{"compound": "Zr3TaFe8", "space_group": "R3m", "method": "PBE", "net spin moment [μB per atom]": 1.0}
{"compound": "tetragonal silver indium iron telluride AgInFe2Te4", "space_group": "I-42m, #121", "system": "under biaxial strain of +1.5% in the (001) plane", "method": "PBEsol", "net spin moment [μB per atom]": 0.0}
{"compound": "trigonal MoS3SeV", "space_group": "P3m1, #156", "method": "optB88-vdW", "net spin moment [μB per atom]": 0.1}
{"compound": "Ca2VTaO6", "space_group": "P21/m", "method": "r2SCAN", "net spin moment [μB per atom]": 0.0}
{"compound": "NaLaRu2O6", "space_group": "Imm2", "method": "PBEsol", "net spin moment [μB per atom]": 0.2}
{"compound": "tetragonal lanthanum yttrium chromium oxide LaYCr2O6", "space_group": "P4/mmm, #123", "method": "PBE", "remark": "not the ground state", "net spin moment [μB per atom]": 0.6}
{"compound": "cubic AgCuNiBi intermetallic", "space_group": "F-43m, #216", "system": "in the AgCuNiSn lattice", "method": "r2SCAN", "net spin moment [μB per atom]": 0.0}
{"compound": "tetragonal potassium lanthanum cobalt oxide KLaCo2O6", "space_group": "P4/mmm, #123", "method": "vdW-DF", "net spin moment [μB per atom]": 0.5}
{"compound": "hexagonal Co3GeHf3Si2", "space_group": "P-6, #174", "system": "+2.25% shear, axes [11-20] and [0001]", "method": "PBEsol", "net spin moment [μB per atom]": 0.0}
{"compound": "cubic CoFe intermetallic", "space_group": "Fd-3m, #227", "method": "r2SCAN", "remark": "doubtful", "net spin moment [μB per atom]": 2.2, "experimental value": "Fe0.5Co0.5 (Pm-3m): saturation moment per atom = 2.42 μB (magnetization)"}
{"compound": "orthorhombic niobium cobalt silicide NbCoSi2", "space_group": "Pmmm, #47", "system": "in the HfCoSi2 lattice", "method": "r2SCAN", "net spin moment [μB per atom]": 0.3}
{"compound": "rhombohedral strontium cobalt manganese oxide SrCoMn3O8", "space_group": "R-3m, #166", "method": "r2SCAN", "net spin moment [μB per atom]": 0.9}
{"compound": "hexagonal Hf3Ti2Ga3 intermetallic", "space_group": "P63/mcm, #193", "system": "+1.6% equibiaxial strain in (0001), other strain components zero", "method": "r2SCAN", "net spin moment [μB per atom]": 0.2}
{"compound": "Cr2TeO6", "space_group": "P42/mnm", "system": "+1.5% biaxial strain in the (001) plane", "method": "HSE06", "remark": "not the ground state", "net spin moment [μB per atom]": 0.7}
{"compound": "monoclinic manganese cobalt boride MnCoB8", "space_group": "P2/m, #10", "method": "vdW-DF-cx", "net spin moment [μB per atom]": 0.1}
{"compound": "cubic RuCoNiAl intermetallic", "space_group": "F-43m, #216", "method": "r2SCAN", "net spin moment [μB per atom]": 0.7}
{"compound": "Pb2HfRuO6", "space_group": "P4/mmm", "system": "at 3 GPa", "method": "PBE", "net spin moment [μB per atom]": 0.2}
{"compound": "trigonal thallium manganese cobalt bromide Tl2MnCoBr6", "space_group": "P-3m1, #164", "system": "under biaxial strain of +1.5% in the (0001) plane", "method": "PBE", "net spin moment [μB per atom]": 0.8}
{"compound": "NiMnSb", "space_group": "I-4m2", "system": "on the lattice of AuMnSb", "method": "PBE", "net spin moment [μB per atom]": 0.0, "experimental value": "unstrained NiMnSb (C1b, F-43m): saturation moment per atom = 1.28 μB"}
{"compound": "MnFeNi4O8", "space_group": "F-43m", "method": "PBE+U", "net spin moment [μB per atom]": 1.1}
{"compound": "L10 FeNi", "space_group": "P4/mmm, #123", "method": "PBE", "net spin moment [μB per atom]": 1.6, "experimental value": "Fe0.5Ni0.5 (alloy, Fm-3m): saturation moment per atom = 1.69 μB (experimental value quoted from Swartzendruber et al.)"}
{"compound": "rhombohedral CFe2O", "space_group": "R-3m, #166", "method": "AM05", "net spin moment [μB per atom]": 1.0}
{"compound": "orthorhombic FeO2Se2Ta", "space_group": "Cmmm, #65", "method": "PBEsol", "remark": "not the ground state", "net spin moment [μB per atom]": 0.0}
{"compound": "KNaFeF4", "space_group": "I4mm", "system": "at 12 GPa", "method": "vdW-DF2", "net spin moment [μB per atom]": 0.0}
{"compound": "Sr5V3Mn2O15", "space_group": "P-3m1", "method": "PBE+U", "net spin moment [μB per atom]": 0.4}
{"compound": "quadruple perovskite CaCu3Mn4O12", "space_group": "Im-3, #204", "method": "LDA", "net spin moment [μB per atom]": 0.5}
{"compound": "tetragonal Fe2CoNi2 intermetallic", "space_group": "I4mm, #107", "system": "uniaxially strained by -3.6% along [001]", "method": "PBEsol", "remark": "doubtful", "net spin moment [μB per atom]": 1.5}
{"compound": "hexagonal manganese molybdenum nitride MnMoN2", "space_group": "P-6m2, #187", "method": "HSEsol", "net spin moment [μB per atom]": 0.0}
{"compound": "rhombohedral gadolinium orthogallate", "space_group": "R3c, #161", "method": "r2SCAN", "net spin moment [μB per atom]": 1.4}
{"compound": "VSeTe", "system": "sheet, +1.5% uniaxial strain in its plane, at right angles to a shortest lattice vector", "method": "PBE", "net spin moment [μB per atom]": 0.3}
{"compound": "titanium tribromide", "system": "isolated sheet, in the TiCl3 lattice", "method": "r2SCAN", "net spin moment [μB per atom]": 0.2}
{"compound": "lacunar spinel GaS8V4", "space_group": "F-43m, #216", "system": "+2.4% axial strain along [001] at fixed cross-section", "method": "LDA", "net spin moment [μB per atom]": 0.4, "experimental value": "unstrained GaS8V4 (F-43m): saturation moment per atom = 0.062 μB"}